Calculated properties

compound	space group	lab value	theory	result
YSc5Zn6	Immm	-	r²SCAN	mean Y Bader volume 16.6 Å3; mean Sc Bader volume 12.5 Å3; mean Zn Bader volume 25.1 Å3
InAlS3	No. 36	-	r2SCAN+rVV10	elastic constant C44 6.4 GPa; elastic constant C55 31.2 GPa; elastic constant C66 17.3 GPa
Zr2NiGe	No. 11	-	r²SCAN	size of the Ge NMR quadrupolar coupling C_Q 9.43 MHz; frequency of the uppermost Ge NQR line 1.54 MHz
ZrPN3	No. 15	-	r²SCAN	elastic constant C44 148 GPa; elastic constant C55 97.1 GPa; elastic constant C66 112 GPa; elastic constant C15 29.6 GPa; elastic constant C25 -10.3 GPa; elastic constant C35 73.6 GPa
Mn2P	No. 62	Mn2P (P-62m): volume = 12.26 Å³/atom (diffraction)	r²SCAN	atomic volume 12 Å3/atom
CaBi2RuO8	No. 10	-	r²SCAN	minimum ruthenium–oxygen bond distance d_min 1.95 Å; minimum bismuth–oxygen bond distance d_min 2.13 Å; minimum calcium–oxygen bond distance d_min 2.23 Å
Yb7Co4InGe12	No. 83	-	r²SCAN	Yb 5d partial density of states at the Fermi level per eV per Yb atom 0.38; Yb 4f partial density of states at the Fermi level per eV per Yb atom 1.11; Co 3d partial density of states at the Fermi level per eV per Co atom 0.99; In 5s partial density of states at the Fermi level per eV per In atom 0.022; In 5p partial density of states at the Fermi level per eV per In atom 0.22; Ge 4s partial density of states at the Fermi level per eV per Ge atom 0.032
SrCaPtAu	No. 216	-	r²SCAN	mean Bader charge on strontium atoms 1.34 e; mean Bader charge on calcium atoms 1.39 e; mean Bader charge on platinum atoms -1.56 e; mean Bader charge on gold atoms -1.17 e